Simulation summary

ZrGeTe4 (Cmc2_1), at the r2SCAN+rVV10 geometry by r2SCAN with spin-orbit coupling → theoretical band gap 0.38 eV; vs experiment: optical gap 0.5 eV (roughly, an indirect gap, at room temperature, from a Tauc plot, on bulk flakes)
Na2CdGe2Se6 (Cc), on the r2SCAN+rVV10 structure by hybrid DFT (HSE06) → theoretical band gap 2.44 eV
alunite (KAl3S2O14H6) by r2SCANh → theoretical band gap 7.56 eV
CdCl2 (R-3m), on the r2SCAN+rVV10 structure by QSGW with the vertex → theoretical band gap 6.21 eV; vs experiment: band gap 6.4 eV (single crystal, near-normal-incidence reflectance)